First-principles data

With HSE06+D3(BJ), we obtain for CrIrTe [Cmcm] (+3.6% shear strain between [010] and [001]) a density of states within about 0.2 eV of the Fermi level of 0.228 states/eV per atom, an energy relative to the unstrained cell of 4.371 meV/atom and a shear stress of 2.145 GPa.
With SOGGA11, we obtain for B2NbRe [Amm2] a volume of 10.8 Å³ per atom.
With HSE06, we obtain for CdO3Sr2 [I4/mmm] a theoretical band gap of 2.87 eV.
Calculations on As4W3 [I4/mmm] with r2SCAN yield a bulk modulus of 142 GPa.
With PBEsol, we obtain for LaMn2P4Ru2Y [C222] (remark: without LO-TO splitting) a highest zone-center phonon frequency of 445 cm⁻¹.
Calculations on Mg6GeO8 [Fm-3m] (-4.5% biaxial strain in the (001) plane) with HSE06 yield a theoretical smallest direct gap of 6.510 eV.
With MS2, we obtain for anti-ReO3 copper(I) nitride (+2.4% biaxial strain in the (110) plane) a volume of 13.8 Å³ per atom. Measurements on unstrained Cu3N (Pm-3m) find a volume of 13.87 Å³/atom (diffraction).
Calculations on F6MnRb2V [Fm-3m] with r2SCAN (remark: without LO-TO splitting) yield a highest zone-center phonon frequency of 496 cm⁻¹.